Simulation summary

Calculations on Br2CdCl2Li2 (Cmmm, #65) with MS1 yield a volume per atom of 23 Å3/atom.
With PET-OMat-S+D3(BJ) (machine-learned potential), we obtain for CuI4Tl (I-4, #82) a volume per atom of 37 Å3/atom.
Calculations on Ba4PoTe3 (Pm-3m, #221) (under biaxial strain of +2.4% in the (001) plane) with r2SCAN+D4 yield a volume per atom of 46 Å3/atom.
With HISS, we obtain for Au8CuMn3 (C2/m, #12) a volume per atom of 17 Å3/atom.
With PET-OMAD-S (machine-learned potential), we obtain for AuTi2W (Ama2, #40) a volume per atom of 16 Å3/atom.
With DFT (r2SCAN), we obtain for MgAlB4 (P6/mmm) (2 + 2 superlattice) a volume per atom of 9 Å3/atom.
With vdW-DF3-opt1, we obtain for F8HfSn2 (C2/m, #12) a volume per atom of 17 Å3/atom.
Calculations on H6OsTh (R-3m, #166) (under biaxial strain of +2% in the (10-10) plane) with MACE-MPA-0+D3(BJ) (machine-learned potential) yield a volume per atom of 9 Å3/atom.
With DFT-PBEsol, we obtain for HgMgS4Zn2 (P3m1, #156) a volume per atom of 21 Å3/atom.
With SevenNet-0 (machine-learned potential), we obtain for Cd2Mg2STe5Zn2 (C2, #5) a volume per atom of 31 Å3/atom.
With r2SCAN+rVV10, we obtain for AgRh2Ti3 (P4/mmm, #123) a volume per atom of 16 Å3/atom.
With LAK, we obtain for MgTi2Zr (P4mm) a volume per atom of 21 Å3/atom.
Calculations on As4SiSnZn2 (I-42m, #121) with DFT (r2SCAN) yield a volume per atom of 23 Å3/atom.
With hybrid DFT (HSE06), we obtain for BCuTi (Cmcm, #63) a volume per atom of 11 Å3/atom.
With DFT (r2SCAN), we obtain for Co3Ga2InSc6 (Cmmm, #65) (remark: doubtful) a volume per atom of 18 Å3/atom.
Calculations on Cd4Se2SnTe3 (R3m, #160) with DFT-PBEsol yield a volume per atom of 26 Å3/atom.
Calculations on Pd4Au3Al (I4/mmm) with DFT-PBEsol yield a volume per atom of 15 Å3/atom.
With WC, we obtain for Sr2PdO4 (Cmmm) a volume per atom of 17 Å3/atom.
Calculations on Ba4N2FI (R-3m) with DFT (r2SCAN) yield a volume per atom of 27 Å3/atom.
Calculations on A15 GeV3 (Pm-3n, #223) (+2.4% [110] uniaxial strain) with DFT (LDA) yield a volume per atom of 13 Å3/atom. In the lab, unstrained GeV3 (Pm-3n) shows a volume of 13.65 Å³/atom (diffraction).
With PET-OMAD-S (machine-learned potential), we obtain for Au2HgScSi2 (P-6m2, #187) a volume per atom of 18 Å3/atom.
With DFT (LDA), we obtain for Br3ClK2O2Os (Fmm2, #42) a volume per atom of 23 Å3/atom.
With DFT-PBEsol, we obtain for Al2O4Zn spinel (Fd-3m, #227) (-2.25% [110] uniaxial strain) a volume per atom of 9 Å3/atom. As measured, unstrained Al2O4Zn (Fd-3m) has a volume of 9.46 Å³/atom (diffraction).
With SevenNet-l3i5 (machine-learned potential), we obtain for ferroelectric LiNbO3 (R3c, #161) a volume per atom of 11 Å3/atom. Experimentally, it has a volume of 10.62 Å³/atom (300 K, diffraction).
Calculations on Lu5O12ScTa (P1, #1) with DFT-PBEsol yield a volume per atom of 12 Å3/atom.
Calculations on Ag2Al3Co (P4/mmm, #123) with r2SCAN+rVV10 yield a volume per atom of 14 Å3/atom.
Calculations on Ru3Ti (Pm-3m, #221) with DFT-PBEsol yield a volume per atom of 14 Å3/atom.
Calculations on AsCa2K2P (P4mm, #99) with DFT-PBEsol yield a volume per atom of 31 Å3/atom.
Calculations on In4S2SeTe3 (P1, #1) (under biaxial strain of +2% in the (010) plane) with hybrid DFT (HSE06) yield a volume per atom of 34 Å3/atom.
Calculations on Se3Sn2Sr (Immm, #71) with rMS-RPBEl yield a volume per atom of 29 Å3/atom.
With PET-OMAD-S (machine-learned potential), we obtain for Cu (Fm-3m, #225) (+1% [001] uniaxial strain) a volume per atom of 11 Å3/atom. When unstrained Cu (Fm-3m) is measured, the volume is 11.81 Å³/atom (diffraction).
Calculations on Ga2PdPtTi2 (P-6m2, #187) (P = 16 GPa) with hybrid DFT (HSE06) yield a volume per atom of 14 Å3/atom.